Simulation summary

Crystal	Space group	Case	lab value	Method	Remark	Result
ZnCd3SSe2Te	Cm	+3% uniaxial strain along [010]	-	HSE06 hybrid DFT	-	lattice parameter along the a axis 14.22 angstrom; lattice constant b 4.398 angstrom; lattice parameter c 7.356 angstrom; mass per unit volume 5.304 g/cm³; avg. NN distance r$_{NN}$ 2.559 angstrom; min. Te–1NN distance 2.661 angstrom
BaPbCu4O6	C2/m	-	-	SevenNet-0 (machine-learned potential)	-	θ$_D$ from elastic constants 313.8 K
ordered Sr$_{0.5}$Ca$_{0.5}$SnS$_2$	P2/m, monoclinic	-	-	vdW-DF2	-	ΔH$_f$ -1.50 eV atom⁻¹
ZrNi5	Cmmm	-	-	DFT (PBEsol)	without LO-TO splitting	highest-frequency Γ mode without LO–TO splitting 266 cm⁻¹
CuYSrS$_3$	Cmcm, orthorhombic	-	-	DFT-LDA	-	average electron effective mass 0.69 m_e
CuInSn	P4/nmm	-	-	PET-OMat-S (machine-learned potential)	-	lowest optical-branch frequency at the BZ center (negative for an imaginary mode) 53.21 cm⁻¹
ordered Al$_{0.75}$Ga$_{0.25}$Te$_{0.5}$Se$_{0.25}$S$_{0.25}$	Cm, monoclinic	-	-	DFT-LDA	-	atomic volume 26.6 Å³/atom
monoclinic hafnium oxide	P2$_1$/c, monoclinic	uniaxial [001] strain of +2%	unstrained HfO2 (P21/c): highest zone-centre phonon = 773 cm⁻¹ (Raman scattering)	r2SCAN meta-GGA	without LO-TO splitting	highest-frequency Γ mode without LO–TO splitting 782 cm⁻¹
InBa$_3$O$_4$F	I4/mcm, tetragonal	-	-	HSE06 hybrid DFT	-	mass per unit volume 6.207 g/cm³; avg. NN distance r$_{NN}$ 2.348 angstrom; lattice parameter along the a axis 7.258 angstrom; lattice parameter c 12.39 angstrom; avg. NN distance at the In site (4 neighbors) 2.055 angstrom
SnPbSe$_2$	P4/mmm, tetragonal	(001) biaxial strain, ε = -1.6%	-	DFT-LDA	-	atomic volume 25.8 Å³/atom
ZrHf$_2$S$_2$Se$_4$	C2/m, monoclinic	(001) biaxial strain, ε = -1%	-	r²SCAN+D3(BJ)	-	lattice parameter along the a axis 13.73 angstrom; lattice constant b 3.686 angstrom; lattice parameter c 8.907 angstrom; mass per unit volume 6.331 g/cm³; avg. NN distance r$_{NN}$ 2.608 angstrom; min. Hf–1NN distance 2.534 angstrom
ZrV2	I4/mmm	-	-	r2SCAN meta-GGA	-	resistivity ρ at 300 K 64.2 uOhm cm
HfGe$_2$ (hafnium digermanide)	Cmcm, orthorhombic	uniaxial [001] strain of +1%	-	MACE-MPA-0 (machine-learned potential)	-	strain energy 0.924 meV/atom; σ$_{uniaxial}$ (tensile > 0) 1.669 GPa
CdMgO2	P63/mmc	-	-	PBEsol+U	without LO-TO splitting	highest-frequency Γ mode without LO–TO splitting 813 cm⁻¹
ordered Ba$_{1.5}$Sr$_{0.5}$BiInS$_5$	Cm, monoclinic	-	-	PET-OMat-S+D3(BJ) (machine-learned potential)	-	ΔH$_f$ -1.39 eV atom⁻¹
AgSnGaF6	P312	-	-	r2SCAN meta-GGA	without LO-TO splitting	highest-frequency Γ mode without LO–TO splitting 512 cm⁻¹